At the BLYP level, LiBaF3 (Pm-3m) shows an optical dielectric constant of 2.51.
At the GGA-PBEsol level, lead chlorophosphate (Pb₅(PO₄)₃Cl) (P6₃/m) shows an optical dielectric constant of 4.49.
In experiments on BiTeI (P3m1), the electronic permittivity is 19 (in the basal plane). According to r²SCAN, bismuth telluroiodide (BiTeI) (P3m1) has an optical dielectric constant of 9.43.
According to HSE, langasite-type STGS has an optical dielectric constant of 3.09.
As measured, InP (F-43m) has an electronic permittivity of 9.6 (300 K). At the PBE+D3 level, cubic indium phosphide (F-43m) shows an optical dielectric constant of 11.2.
At the HSE level, CuSO4 (Pnma) (on the r2SCAN+U structure) (remark: on the structure from r²SCAN+U) shows an optical dielectric constant of 3.01.
Experimentally, Sr(NO3)2 (Pa-3) has an electronic permittivity of 2.46. At the r²SCAN+D3 level, strontium nitrate (Sr(NO₃)₂) (Pa-3) shows an optical dielectric constant of 2.50.
As measured, CdSnP2 (I-42d) has an electronic permittivity of 10 (chalcopyrite). According to PBE0, chalcopyrite cadmium tin phosphide (I-42d) has an optical dielectric constant of 9.45.
At the HSE level, iron(II) bromide (FeBr₂) (P-3m1) (geometry from r2SCAN with Grimme's D3 correction) (remark: D3 may have made this false; on the structure from r²SCAN+D3) shows an optical dielectric constant of 3.95.
According to r²SCAN0, hexagonal perovskite Ta₄Ba₅O₁₅ has an optical dielectric constant of 4.01.
As measured, PbS (Fm-3m) has an electronic permittivity of 18.4 (rock-salt). At the revPBE level, rock salt lead sulfide shows an optical dielectric constant of 14.6.
At the GGA-PBE level, Ca2ZnSi2O7 (P-421m) shows an optical dielectric constant of 3.04.
At the RPBE level, double perovskite NbInCa₂O₆ shows an optical dielectric constant of 4.80.
Experiment gives ZnS (zincblende, F-43m) an electronic permittivity of 5.35. According to revPBE, hexagonal zinc sulfide has an optical dielectric constant of 5.76.
According to r²SCAN with independent particles and HSE06's gap, strontium thiogallate (SrGa₂S₄) (Fddd) (using the r²SCAN-relaxed structure) has an optical dielectric constant of 4.84.
Experimentally, RbF (Fm-3m) has an electronic permittivity of 1.94 (low temperature). According to HSEsol, rock salt rubidium fluoride (Fm-3m) has an optical dielectric constant of 2.03.
Experimentally, BaSe (Fm-3m) has an electronic permittivity of 4.97 (rock-salt). At the r²SCAN+rVV10 with independent particles and r²SCAN+rVV10's gap level, rock salt barium selenide (after r2SCAN+rVV10 structural relaxation) shows an optical dielectric constant of 5.11.
At the revPBE+D3 level, K2Mo3O10 (C2/c) shows an optical dielectric constant of 3.21.
According to revPBE+D3, trirutile magnesium tantalate has an optical dielectric constant of 5.04.
In experiments on LiGaO2 (Pna21), the electronic permittivity is 3.027 (along a, ellipsometry). According to HSE, LiGaO2 (Pna21) (on the r2SCAN structure) (remark: on the structure from r²SCAN) has an optical dielectric constant of 2.99.
At the HSEsol level, BaGd2CuO5 (Pnma) shows an optical dielectric constant of 4.39.
As measured, AlSb (F-43m) has an electronic permittivity of 10.2 (optical dielectric constant). At the r²SCAN0 level, aluminum antimonide (AlSb) (F-43m) shows an optical dielectric constant of 9.19.
According to r²SCAN, bismuth niobate (BiNbO₄) (Pnna) (r2SCAN-D4 optimized structure) has an optical dielectric constant of 5.59.
When SbSI (phase not stated) is measured, the electronic permittivity is 10 (along c, 295 K). At the HSEsol level, paraelectric antimony sulfoiodide shows an optical dielectric constant of 8.88.